Computed values

At the PBEsol level, a neutral B interstitial in Sc5RuNi2 (space group I4/mcm) (32-atom cell) shows a N(E) within ~0.4 eV of E_F of 0.903 states/eV per atom.

At the r2SCAN+SOC level, Cd substituting for Al in Sc2RuAl3 (space group P63/mmc) (16.7% Cd) (remark: doubtful: the average over energy may be far from the value at the Fermi level itself, and can even change the other way) shows a N(E) within ~0.4 eV of E_F of 0.598 states/eV per atom.

According to PBEsol, the point defect Va_F^{×} in alpha-PbO2-type MnF2 (supercell of 24 atoms, under fluorine-rich conditions) has an energy of formation of 5.34 eV.

At the HSE06 level, Fr2PoCl4Br2 (space group I4/mmm) shows a formation energy per atom of -1.37 eV per atom.

According to HSE12, the Sc6IrSb2 (10-10) surface (space group P-62m) (13.2 Å slab) has a calculated energy gap of 0.00 eV.

According to r2SCAN, the ordered Ba0.5Sr0.5ZnSn (11-20) surface (space group P-3m1) (6.9 Å slab) has a γ_surf of 0.85 J m-2.

According to PBEsol, the point defect Va_Mn^{×} (next to 10 Mn and 2 Si) in Mn8Si (space group I4/mmm) (supercell of 27 atoms, under manganese-rich conditions) (remark: doubtful) has an energy of formation of 2.37 eV.

According to LDA, YbGd2In3 (space group P-3m1) has a magnetic moment of 2.37 μB per atom.

According to r2SCAN, Cd4SnS4Se (space group R3m) has a calculated energy gap of 0.00 eV.

According to LDA, the SrRhCoSi2 (100) surface (space group I-4m2) (4.0 Å slab) has a N(E) within ~0.2 eV of E_F of 0.777 states/eV per atom.

At the r2SCAN level, the (001) surface of YCrO3 (space group Pnma) (10.4 Å film) (remark: not the ground state) shows a magnetic moment of 0.60 μB per atom.

At the HSE06 level, the point defect O_N in ordered Ga0.25Al0.75N (space group I-42m) (on 1 of 20 sublattice sites) shows a calculated largest energy gap near the Fermi level of 4.415 eV and a calculated highest occupied to lowest unoccupied eigenvalue gap of 0.000 eV. Experimentally, Ga0.25Al0.75N (alloy, wurtzite, P63mc) has a band gap of 5.25 eV (film, 300 K, deep-UV photoluminescence).

At the r2SCAN level, ordered Sc3Hf0.5Zr0.5 (space group Pmm2) shows an average distance d_avg from Hf to the 12 nearest atoms of 3.236 Å.

According to rVV10, Ca2MnRe3O16 (space group Cm) has a Voigt–Reuss–Hill shear modulus of 14.66 GPa, a Young's modulus (Voigt–Reuss–Hill average) of 36.57 GPa, a highest Gamma-point phonon wavenumber of the calculated cell of 985.4 cm-1, a formation energy referenced to the P-3m1 phases of CaMn2O8 and CaRe2O8 of 1.244 meV/atom, a Hill-averaged Poisson ratio of 0.247 and a longitudinal sound speed in the polycrystalline material of 3.093 km s⁻¹.

At the BLYP level, a (10-11) film of Fe3SnGe (about 8 Å thick (on the ordered crystal's own axes), with Os for the outermost Fe) shows a N(E) within ~0.2 eV of E_F of 0.668 states/eV per atom, a spin polarisation near the Fermi level of 4.42 % and a highest spin magnetic moment among all atomic sites of 2.032 Bohr magnetons.

According to LDA, Ag2SnSe2Te (space group Cmc21) has a calculated energy gap of 0.00 eV.

According to MACE-MPA-0+D3(BJ) (machine-learned potential), Sc4Sb3AsO12 (space group R3m) has a C44 of 25.25 GPa, a highest Gamma-point phonon wavenumber of the calculated cell of 698.2 cm-1, a formation energy referenced to the R3m phases of ScAsO3 and ScSbO3 of 3.896 meV/atom, a Hill-averaged Poisson ratio of 0.311, a longitudinal sound speed in the polycrystalline material of 5.429 km s⁻¹ and a transverse acoustic velocity v_T in polycrystalline form of 2.841 km s⁻¹.

At the HSE06 level, orthorhombic BaCu2Se2 shows a unit-cell parameter a of 9.674 Å, a lattice constant b of 4.218 Å, a unit cell dimension c of 10.79 Å, a mass density of 6.371 g/cm3, a mean nearest-neighbour (NN) spacing of 2.628 Å and a shortest interatomic distance of 2.467 Å. Experimentally, BaCu2Se2 (Pnma) has a = 9.595, b = 4.208, c = 10.773 Å (diffraction, on the paper's own axes).

According to LDA, the Ga3As2Sb (10-10) surface (space group P31m) (18.5 Å slab) has a CBM depth below vacuum of 4.47 eV.

According to EV93, the point defect Va_Pb^{×} in Zr5Pb3P (space group P63/mcm) (36 atoms/cell) has a N(E) within ~0.4 eV of E_F of 0.645 states/eV per atom.

According to OFR2, Ni substituting for Zn (site 3 of 3) in MgLa2Zn4Si3 (space group P-4m2) (25% Ni) has a N(E) within ~0.4 eV of E_F of 0.359 states/eV per atom.

At the HSE06 level, the (100) surface of RuNiCuAl2 (space group I4mm) (4.4 Å film) (remark: doubtful: it includes the strain energy of another functional's geometry) shows a γ_surf of 2.50 J m-2.

According to BLYP, the point defect Sr_Ba in BaSi2 (space group R-3m) (on 1 of 8 sublattice sites) has a N(E) within ~0.4 eV of E_F of 0.302 states/eV per atom.

At the vdW-DF-cx level, HfTiNi (space group Pnma) (remark: doubtful: it includes the strain energy of another functional's geometry) shows a formation energy per atom of -0.32 eV per atom.